Simulation summary

NbSiC2 (No. 186), substitutional nitrogen on the carbon site (next to 3 Nb and 1 Si), on 1 of 16 sublattice sites; DFT-LDA; ΔE_sub -2.47 eV
V-Al compound V2Al5 (No. 127); PET-MAD-S 1.6 (machine-learned potential); polycrystalline shear modulus in the Voigt-Reuss-Hill approximation 73.89 GPa; Young's modulus E in the Hill approximation 184.4 GPa; C11 239.5 GPa; C12 75.22 GPa; C13 37.92 GPa; C33 316.9 GPa
Ti-Ta compound TiTa2 (No. 164), (0001) facet, 11.3 Å thin film; vdW-DF2; work function φ 3.47 eV
AlCl3 (C2/m); optB88-vdW; calculated bandgap 5.07 eV
TiVO4 (Cmmm), (010) surface, 9.9 Å film; vdW-DF2; work function φ 5.76 eV
zinc gallium aluminum oxide Zn2GaAl3O8 (No. 166), neutral antisite zinc on the aluminum sublattice, 28 atoms/cell; DFT (PBE); total spin magnetic moment of the cell 1 μB; largest atomic spin magnetic moment 0.144 μB
body-centered cubic columbium(001) surface, 9.8 Å thin film; WC (remark: doubtful: it includes the strain energy of another functional's geometry); specific surface energy 2.59 J/m2 [experiment: Nb (Im-3m): mean surface energy 2.1 J/m² (high temperature, near melting point)]
molybdenum iron boride MoFe2B4 (No. 71); CHGNet 0.3.0 (machine-learned potential); atomic volume 8.3 Å^3/atom [experiment: volume 8.47 Å³/atom (diffraction)]